{"formula": "ordered In0.6Ga0.4Sb", "sg": "R3m", "xc": "LDA", "theoretical band gap [eV]": 0.00}
{"formula": "Sn3SSe5", "sg": "P3m1", "case": "-3% [0001] uniaxial strain", "xc": "PBE+D3(BJ)", "remark": "doubtful: the gap is so narrow that the bands may be inverted", "hole mass (harmonic mean over directions) [m_e]": 0.526}
{"formula": "InAl2AsSb2", "sg": "P3m1", "xc": "AM05", "theoretical band gap [eV]": 0.00}
{"formula": "ZnSiSb2", "sg": "P3m1", "xc": "GGA-PBE", "density of states within about 0.2 eV of the Fermi level [states/eV per atom]": 0.308}
{"formula": "ZrNiAl", "sg": "P-62m", "xc": "GGA-PBE", "density of states within about 0.2 eV of the Fermi level [states/eV per atom]": 0.540}
{"formula": "delta-WN", "sg": "P-6m2", "xc": "LDA", "remark": "without LO-TO splitting", "top optical phonon [cm-1]": 496}
{"formula": "ordered Ta0.5Nb0.5P", "sg": "Pmm2", "case": "(001) in-plane biaxial strain of -2%", "xc": "GGA-PBEsol", "energy relative to the unstrained cell [meV/atom]": 16.24, "mean in-plane stress, positive in tension [GPa]": -8.372}
{"formula": "ordered BaHf0.5Zr0.5O3", "sg": "R-3m", "case": "in the unit cell of Pb2HfZrO6", "xc": "GGA-PBEsol", "theoretical band gap [eV]": 3.31}
{"formula": "ordered In0.5Al0.5P0.5As0.5", "sg": "R3m", "case": "(0001) in-plane biaxial strain of -1.5%", "xc": "SevenNet-l3i5 (machine-learned potential)", "remark": "without LO-TO splitting", "top optical phonon [cm-1]": 376}
{"formula": "CsKSnCl6", "sg": "I-4m2", "xc": "GGA-PBEsol", "volume [Å³/atom]": 29.1}
{"formula": "ordered ReS1.5Se0.5", "sg": "P3m1", "xc": "r²SCAN", "remark": "doubtful: it includes the strain energy of another functional's geometry", "energy of formation [eV/atom]": -0.25}
{"formula": "Ta3CN2", "sg": "C2/m", "case": "-0.5% [100] uniaxial strain", "xc": "r²SCAN", "longest distance from Ta to its first shell of neighbours [Å]": 2.364, "mean transverse strain [%]": 0.136}
{"formula": "ordered Sn0.25Si0.25Ge0.5", "sg": "P3m1", "xc": "GGA-PBE", "lattice constant a [Å]": 4.176, "lattice constant c [Å]": 20.54, "density [g/cm³]": 4.690, "mean distance to the nearest neighbour [Å]": 2.515}
{"formula": "AgTaO3", "sg": "R-3c", "case": "+1.5% uniaxial strain along [0001]", "measured": "unstrained AgTaO3 (R3c): volume = 12.10 Å³/atom (diffraction)", "xc": "GGA-PBEsol", "volume [Å³/atom]": 12.0}
{"formula": "ordered KAl1.5Ga1.5", "sg": "R3m", "case": "in the unit cell of K2In3Ga3", "xc": "r²SCAN", "density of states within about 0.2 eV of the Fermi level [states/eV per atom]": 0.230}
{"formula": "ordered Hf0.25Zr0.25Ti0.5Se2", "sg": "Pmm2", "case": "(001) in-plane biaxial strain of -1%", "xc": "CHGNet 0.3.0 (machine-learned potential)", "energy relative to the unstrained cell [meV/atom]": 2.529, "mean in-plane stress, positive in tension [GPa]": -1.486}
{"formula": "KTi2TaO6", "sg": "P4mm", "case": "pressure: 5 GPa", "xc": "GGA-PBE", "remark": "not the ground state", "theoretical band gap [eV]": 0.00}
{"formula": "YAlN2", "sg": "P4/mmm", "xc": "MACE-MPA-0 (machine-learned potential)", "remark": "without LO-TO splitting", "top optical phonon [cm-1]": 568}
{"formula": "ordered W0.5Mo0.5S1.5Te0.5", "sg": "P3m1", "case": "(0001) in-plane biaxial strain of +2%", "xc": "PBE0@PBE", "remark": "doubtful: the step to a band edge, which was taken from another method's bands, may not hold here", "theoretical band gap [eV]": 1.32}
{"formula": "InAl2P3", "sg": "Pmm2", "xc": "HSE06@PBE", "theoretical band gap [eV]": 2.23}
{"formula": "CaNdZnTaO6", "sg": "F-43m", "xc": "SevenNet-l3i5 (machine-learned potential)", "remark": "without LO-TO splitting", "top optical phonon [cm-1]": 845}
{"formula": "chromic oxide", "sg": "R-3c", "xc": "optB88-vdW", "net moment [μB/atom]": 0.00}
{"formula": "Hf2ZrSe6", "sg": "P-3m1", "xc": "GGA-PBE", "theoretical smallest direct gap [eV]": 1.030}
{"formula": "AlGa5Se6", "case": "isolated sheet, biaxial strain ε∥ = +0.75%", "xc": "HSE06@PBE", "remark": "doubtful", "ionization energy [eV]": 6.20}
{"formula": "MgCd2S2Se", "sg": "P3m1", "case": "(11-20) in-plane biaxial strain of -1.6%", "xc": "r²SCAN", "theoretical smallest direct gap [eV]": 1.604}
{"formula": "SbB2N3", "sg": "Cmc21", "xc": "GGA-PBEsol", "volume [Å³/atom]": 9.4}
{"formula": "Ba3HfTi2O9", "sg": "P4/mmm", "case": "+2.25% shear, axes [100] and [001]", "xc": "HSE", "theoretical band gap [eV]": 3.11}
{"formula": "Cu5NiSn2", "sg": "Amm2", "case": "pressure: 5 GPa", "xc": "GGA-PBE", "density of states at the Fermi level [states/eV per atom]": 0.379}
{"formula": "NbSiC2", "sg": "P3m1", "xc": "GGA-PBE", "density of states within about 0.2 eV of the Fermi level [states/eV per atom]": 0.387}
{"formula": "MoWS2Te2", "sg": "P-6m2", "case": "+0.75% biaxial strain in the (0001) plane", "xc": "PBE+D3(BJ)", "lattice constant a [Å]": 3.332, "lattice constant c [Å]": 12.94, "density [g/cm³]": 7.994, "mean distance to the nearest neighbour [Å]": 2.571, "shortest distance from Te to its first shell of neighbours [Å]": 2.692, "longest distance from Te to its first shell of neighbours [Å]": 2.692}
{"formula": "PbCdS2", "sg": "R3m", "xc": "revPBE", "theoretical band gap [eV]": 1.56}
{"formula": "Ge3Sb2S3Te3", "sg": "Cm", "case": "(100) in-plane biaxial strain of -1.5%", "xc": "r²SCAN", "volume [Å³/atom]": 27.9}